Calculations on Ge2As2Te5 in #164 with HSE06@PBE (remark: doubtful: the k-points may have missed a band edge, or a crossing of bands) yield a computed energy gap of 0.52 eV.

With DFT (PBEsol), we obtain for InMnNi2 in #123 (remark: doubtful: it includes the strain energy of another functional's geometry) an energy relative to the ordered Fm-3m structure of 27.18 meV per atom.

Calculations on RuSr2O2S2 in #44 ((001) biaxial strain, ε = +1%) with r2SCAN meta-GGA yield a mean atomic volume of 18.5 A^3/atom.

With PBEsol+D3(BJ), we obtain for BiSbSeTe2 in #160 a GH of 28.40 GPa, a Young's modulus (Voigt–Reuss–Hill average) of 70.93 GPa, a second-order elastic constant C11 of 93.23 GPa, a second-order elastic constant C12 of 22.78 GPa, a second-order elastic constant C13 of 33.80 GPa and a second-order elastic constant C33 of 60.87 GPa.

With PBE+D3(BJ), we obtain for Al4SeS3 in #187 an average electron effective mass of 0.53 mₑ.

In experiments on CuInO2 (R-3m), the volume is 13.60 Å³/atom (diffraction). Calculations on delafossite copper indium oxide with DFT (PBEsol) yield a mean atomic volume of 13.7 A^3/atom.

With HSE06@PBE, we obtain for AlBN2 in #115 ((001) biaxial strain, ε = -3.6%) a computed energy gap of 4.40 eV.

Calculations on SrSnO3 in P4/mbm with DFT (PBE) yield an average electron effective mass of 0.27 mₑ.

With DFT (PBE), we obtain for Ag3Ta in #221 (uniaxial ε_[111] = +3%, ε⊥ = 0) a DOS within ~0.2 eV of EF of 1.920 states/eV per atom and a uniaxial stress σ (positive in tension) of 4.790 GPa.

With rigid-ion Morse (force field), we obtain for ilmenite-type magnesium metasilicate (uniaxial ε_[0001] = +2%, ε⊥ = 0) a frequency of the lowest Γ-point optical mode (negative values denote imaginary frequencies) of 178.9 cm⁻¹.

Calculations on hcp Fe in P63/mmc (+2.25% shear strain between [1-100] and [11-20]) with PET-OMat-S (machine-learned potential) yield a strain energy Es of 2.254 meV per atom and a shearing stress of 3.123 GPa.

Calculations on Ag2Na2SeTe in #99 with DFT (PBEsol) yield a frequency of the lowest Γ-point optical mode (negative values denote imaginary frequencies) of 45.93 cm⁻¹.

With DFT-LDA, we obtain for In4Au in #68 ((010) biaxial strain, ε = -2%) a DOS within ~0.2 eV of EF of 0.413 states/eV per atom.

Calculations on an isolated sheet of GeBi2Te4 with revPBE yield a computed energy gap of 0.36 eV.

With GFN1-xTB (tight binding), we obtain for SnSi5C6 in #6 a B0 of 197 GPa.

With PET-OMAD-S (machine-learned potential), we obtain for trigonal selenium (remark: doubtful: it includes the strain energy of another functional's geometry) a total energy with respect to the P3121 structure of -0.20 meV per atom.